How well do first-principles methods describe magnesite (MgCO3) (R-3c)?

C11
- calculated, PBE0: 260 GPa
- calculated, HSE06: 260 GPa
- calculated, PBEsol: 257.6 GPa
- calculated, RPBE: 213 GPa
- calculated, vdW-DF2: 241 GPa
- calculated, HSE06+D3: 274 GPa
- calculated, BEEF-vdW: 234 GPa
- calculated, LDA: 280 GPa
- calculated, r2SCAN0: 282 GPa
- calculated, r2SCAN: 269 GPa
- calculated, rVV10: 254 GPa
- calculated, PBE: 236 GPa
- calculated, SCAN: 278 GPa
- calculated, revPBE: 217 GPa
- measured: 259 GPa (ultrasonic)

Debye temperature
- calculated, PBEsol: 743.2 K
- calculated, PET-OMAD-S (machine-learned potential): 769.3 K
- calculated, r2SCAN: 766 K
- calculated, MACE-MPA-0 (machine-learned potential): 709.1 K
- measured: 746.8 K (single crystal, 298 K, from elastic constants, Hill average from single-crystal elastic constants, ultrasonic pulse)

Grüneisen parameter at 300 K
- calculated, PBEsol: 1.322
- calculated, PET-OMAD-S (machine-learned potential): 1.142
- calculated, r2SCAN: 1.329
- measured: 1.32 (magnesite, 298 K)
- measured: 1.4 (magnesite, macroscopic thermodynamic value)
- measured: 1.35 (single crystal, 298 K, thermodynamic, with Hill average bulk modulus)